Calculated properties

Crystal, Symmetry, System, Theory, Computed smallest direct gap [eV], lab value
CuAu-ordered InGaP2, -, -, rSCAN, 1.419, "InGaP2 (alloy, F-43m): band gap 1.9 eV (295 K)"
monoclinic H2CdGeO4, "Pm, No. 6", "(001) biaxial strain, ε = -2%", PBEsol, 1.522, -
rock-salt BaTe, Fm-3m, -, PBEsol+U, 1.897, -
trigonal HfSnSSe3, "P3m1, No. 156", "(0001) biaxial strain, ε = -1.5%", GW (G₀W₀@PBE), 1.353, -